FePd2Cu2 (C2/m) by r2SCAN => maximum ρλ over the transport axes 12.9 ×10⁻¹⁶ Ω m², current spin polarization 61 %
BaBi2F12 (P-1) by r2SCAN+rVV10 => mean Bader basin volume V_Bader of Ba 22.9 Å^3, mean Bader basin volume V_Bader of Bi 11.6 Å^3, mean Bader basin volume V_Bader of F 14.1 Å^3
NiRhIr (Imm2) by r2SCAN => Ni-3d N(EF) per eV per Ni atom 1.19, Rh-4d N(EF) per eV per Rh atom 1.14, Ir-5d N(EF) per eV per Ir atom 1.32
TlErMgBr6 (P-31c) by r2SCAN+rVV10 => mean net atomic charge of Tl from Bader analysis 0.73 e, mean net atomic charge of Er from Bader analysis 2.04 e, mean net atomic charge of Mg from Bader analysis 1.72 e, mean net atomic charge of Br from Bader analysis -0.75 e
Tl3Ce2PuS6 (C2/m) by r2SCAN+rVV10 shifted to the HSE06 gap => refractive index at 589 nm nearly normal to the ab plane 2.40, index of refraction at 589 nm along a principal axis tilted 5° from a 2.44, index of refraction for b-polarized light (589 nm) 2.47
cristobalite-type boron arsenate by r2SCAN shifted to the HSE06 gap => direct absorption onset at α = 1 μm⁻¹ 7.30 eV, calculated E_onset − Eg 0.44 eV, direct absorption onset at α = 10 μm⁻¹ 7.60 eV, direct-transition absorption coefficient α(589 nm) 0.00 per μm, ideal solar conversion efficiency of a 0.5 micron thick PV cell without phonon-assisted absorption 0.0 %
LiMoP2O7 (P21) by r2SCAN+U shifted to the HSE06 gap => static index of refraction (electronic only) 1.69, electronic dielectric constant 2.86, refractive index at 589 nm 1.71, Δn (long-wavelength limit) 0.026, 589 nm birefringence 0.028, Abbe number Vd 48
Mn2VBr6 (C2/m) by HSE06 => calculated direct band gap 3.55 eV
Na2SiO2(OH)2·5H2O (P21) by r2SCAN+rVV10 => cell volume per atom 8 A^3/atom [observed: volume 8.80 Å³/atom (diffraction)]
fluorpyromorphite (Pb5(PO4)3F) by r2SCAN => cell volume per atom 15 A^3/atom
Tl2NiAs2O6 (P-1) by r2SCAN+U+rVV10 => absolute value of the spin moment μS at the Ni site (SOC included) 1.65 μ_B
Ba2MnO4 (I4/mmm) by r2SCAN+U => electron DOS mass mde 1.5 m_0, conduction band effective density of states Nc at 300 K 4.4e+19 cm⁻³, E(next same-spin CB) − E(lowest CB) 1.35 eV, mh 1.7 m_0, density-of-states mass md* for holes 4.4 m_0, NV (300 K) 2.3e+20 cm⁻³